1. rock-salt GaN, (1 1 0) surface, 4.5 Å thick film: HSE12 computed E_g 0.00 eV; vs lab value: bulk GaN (adamantine): band gap = 3.4 eV (300 K)
2. MoPt2 (Immm): DFT-r2SCAN computed E_g 0.00 eV
3. Nb8Ir (I4/mmm), (100) surface, 14.5 Å film: r2SCAN+SOC computed E_g 0.00 eV
4. MgSnN2 (Pna21), (100) surface, 8.9 Å film: DFT (LDA) computed E_g 0.36 eV; vs lab value: bulk MgSnN2 (alloy, Fm-3m): band gap = 2.3 eV
5. IrCr (Pmma): DFT-HSE06 computed E_g 0.00 eV
6. TaW6, (10-10) film, about 10 Å thick ({541} on the underlying cubic axes), with Mo for the outermost W: DFT-HSE06 computed E_g 0.00 eV
7. ReCs2FBr5 (I4mm): DFT-HSE06 (remark: not the ground state) computed E_g 2.68 eV
8. AlIn4P2Sb3 (Imm2), (0 1 0) surface, 6.6 Å thick film: HISS+SOC computed E_g 0.51 eV
9. PtSrBaO3 (C2/m), (1 0 0) surface, 12.9 Å thick film: DFT-HSE06 computed E_g 2.07 eV
10. Ir5VNb4 (P4/mmm), (1 0 1) surface, 11.2 Å thick film: HISS computed E_g 0.00 eV
11. Sn4AuCo (R-3m): HSEsol computed E_g 0.00 eV
12. In2Cs2As2O (C2/m), (0 1 0) surface, 4.3 Å thick film: DFT-HSE06 computed E_g 1.39 eV